Computed values

compound & symmetry & case & functional & remark & computed band-gap energy [eV] & measured \\
\hline
Zr3Co2Ga4 & C2/m & (110) surface, 14.9 Å film & HSE & - & 0.00 & - \\
Pd$_2$Au$_4$In$_3$ & - & (001)-oriented slab, about 8 Å thick (on the ordered crystal's own axes), with Ga for the outermost In & HSE & - & 0.00 & - \\
ordered Ba$_{0.5}$Sr$_{0.5}$Te & #123 & (110) facet, 10.2 Å film & HSE & - & 2.50 & - \\
CaV3O8 & C2/m & (110) surface, 4.7 Å film & GGA-PBEsol & doubtful: the gap is so narrow that the bands may be crossed or inverted & 0.13 & - \\
BaNi$_2$Ga$_2$ & #139 & (100) facet, 10.4 Å film & HSE & - & 0.00 & - \\
Ru$_2$CoAl$_2$ & #139 & (001) facet, 21.1 Å film & HISS & - & 0.00 & - \\
TaPt$_2$Si$_3$ & - & (010)-oriented slab, about 9 Å thick (on the ordered crystal's own axes) & HSE & - & 0.00 & - \\
K2BC3N3 & Fdd2 & - & HSE & - & 3.49 & - \\
KBiS2 & P-3m1 & (10-10) surface, 10.5 Å film & sX-LDA & - & 1.87 & bulk KBiS2 (R-3m): band gap = 1.55 eV (powder, diffuse reflectance) \\
ordered Cd$_{0.4}$Zn$_{0.6}$S & #8 & - & WC & - & 1.37 & - \\
Cu$_3$AsTe$_4$ & #31 & (110) facet, 10.9 Å film & HISS & - & 0.00 & - \\
Mo$_3$Al$_8$ & #12 & (100) facet, 9.0 Å film & HSEsol & - & 0.00 & - \\